Computed values

Crystal & Method & Remark & top zone-centre optical mode [cm^-1] & experiment \\
\hline
beta-H$_2$NiO$_2$ & LDA+U & without LO-TO splitting & 3516 & highest zone-centre phonon = 3634 cm⁻¹ (powder, FTIR spectroscopy) \\